First-principles data

In the lab, unstrained ZnIn2S4 (Fd-3m) shows a volume of 21.21 Å³/atom (diffraction). We ran DFT-LDA on ZnIn2S4 [Fd-3m, no. 227] (+1.6% uniaxial strain along [111]) and found that its volume is 20.8 Å³/atom.
When RhCu [R-3m, no. 166] is calculated with PET-OMat-S (machine-learned potential), the volume is 13.2 Å³/atom.
We ran DFT-LDA on ScSnSe2I [I-4m2] and found that its volume is 31.6 Å³/atom.
We ran SevenNet-0 (machine-learned potential) on Ru9Rh [P-6m2] (-2% biaxial strain in the (0001) plane) and found that its volume is 13.9 Å³/atom.
When ordered Ga0.5Al0.5P [P3m1, no. 156] (-1% uniaxial strain along [1-100]) is calculated with DFT (PBEsol), the volume is 20.3 Å³/atom.
When CdAu (Pm-3m) is measured, the volume is 18.30 Å³/atom (diffraction). When CsCl-type CdAu is calculated with SCAN, the volume is 18.5 Å³/atom.
When Na2TaNbO6 [R3, no. 146] is calculated with vdW-DF-C09, the volume is 11.9 Å³/atom.
When Ba2ZrTiO6 [P4/mmm] (-2% uniaxial strain along [110]) is calculated with rigid-ion Morse (force field), the volume is 13.7 Å³/atom.
We ran DFT (PBEsol) on Li2TaSbO6 [R3, no. 146] (+2.4% biaxial strain in the (11-20) plane) and found that its volume is 10.8 Å³/atom.
In experiments on SnO2 (P42/mnm) at ambient pressure, the volume is 11.91 Å³/atom (diffraction). We ran PBE+D3(BJ) on cassiterite (SnO2) (at 8 GPa) and found that its volume is 11.9 Å³/atom.
When Ag2PbAsI [P3m1, no. 156] (+1.5% biaxial strain in the (0001) plane) is calculated with DFT (PBEsol), the volume is 27.1 Å³/atom.
When ordered Ba0.25Ca0.75 [Fm-3m, no. 225] is calculated with MACE-MPA-0 (machine-learned potential), the volume is 46.4 Å³/atom.
When Co4NiPtCu2 [P2/m, no. 10] is calculated with r2SCAN meta-GGA, the volume is 11.7 Å³/atom.
We ran PBE+D3(BJ) on MoW3S8 [R3m] and found that its volume is 17.3 Å³/atom.
When Zr4C3N [R-3m] (-0.8% biaxial strain in the (10-10) plane) is calculated with DFT (PBE), the volume is 12.7 Å³/atom.
When ZrTa3C4 [C2/m, no. 12] is calculated with r2SCAN meta-GGA, the volume is 11.6 Å³/atom.